Computed values

HSE06 hybrid DFT run on Cs2Ba4Zn5Sn29 (R3) finished: theoretical band gap Eg = 0.45 eV
HSE06 hybrid DFT run on TaNS (P213) finished: theoretical band gap Eg = 2.52 eV
HSE06 hybrid DFT run on rhombohedral Na3Te2Br (R-3c) finished: theoretical band gap Eg = 1.95 eV
HSE06 hybrid DFT run on GeSe (P21/m) finished: theoretical band gap Eg = 0.51 eV [measured: GeSe (orthorhombic, Pnma): band gap 1.16 eV]
r2SCAN meta-GGA run on Cu3Cd2Zn (P63/mmc) finished: theoretical band gap Eg = 0.00 eV
HSE06 hybrid DFT run on orthorhombic PtO2 (Cmce) finished: theoretical band gap Eg = 3.02 eV [measured: PtO2 (P-3m1): band gap 1.8 eV (nanostructure, quoted from Jin et al.)]
HSE06 hybrid DFT run on tetragonal LiInGeO4 (P4_122) finished: theoretical band gap Eg = 4.34 eV
r2SCAN+D4 run on monoclinic TiNbTe3 (Cm), spin-restricted finished: theoretical band gap Eg = 0.00 eV
HSE06 hybrid DFT run on rhombohedral CuBS2 (R3c) finished: theoretical band gap Eg = 2.29 eV [measured: CuBS2 (I-42d): band gap 3.61 eV (powder, UV-Vis diffuse reflectance)]
evGW0 run on hexagonal HgGa2Se2 (P-6m2) finished: theoretical band gap Eg = 2.48 eV
HSE06 hybrid DFT run on tetragonal Th3As4 (P4/nmm) finished: theoretical band gap Eg = 0.00 eV [measured: Th3As4 (I-43d): band gap 0.43 eV (experimental value quoted from the Gmelin handbook)]
G0W0 with spin-orbit coupling run on clinopyroxene ZnSiO3 (C2/c) finished: theoretical band gap Eg = 6.63 eV
r2SCAN+rVV10 run on orthorhombic Y3SbTe2 (Immm) finished: theoretical band gap Eg = 0.00 eV
GGA-PBEsol run on rhombohedral Hf3NH2 (R-3m) finished: theoretical band gap Eg = 0.00 eV
HSE06 hybrid DFT run on KHg2NbMo2Te2Se4 (Amm2) finished: theoretical band gap Eg = 1.00 eV
HSE06 hybrid DFT run on orthorhombic SiTe2 (Fdd2) finished: theoretical band gap Eg = 1.83 eV
an optimally tuned hybrid run on Al7BN8 (P3m1) finished: theoretical band gap Eg = 5.97 eV
HSE06 hybrid DFT run on tetragonal Li5AgIn4Al2Te12 (I-4) finished: theoretical band gap Eg = 2.27 eV
HSE06 hybrid DFT run on LuWB4 (Pbam) finished: theoretical band gap Eg = 0.44 eV
HSE06 hybrid DFT run on monoclinic ordered RbGa0.5Al0.5Sn2 (C2) finished: theoretical band gap Eg = 0.70 eV
HSE06 hybrid DFT run on hexagonal ordered WSe1.5S0.5 (P6_3/mmc) finished: theoretical band gap Eg = 1.49 eV
HSE06 hybrid DFT run on monoclinic Ba2La4Mg3HfTa2O18 (P2_1/c) finished: theoretical band gap Eg = 5.77 eV
HSE06 with spin-orbit coupling run on Tl2O (Fd-3m) finished: theoretical band gap Eg = 0.36 eV
HSEsol run on HgZnSi2As4 (P2221) finished: theoretical band gap Eg = 1.37 eV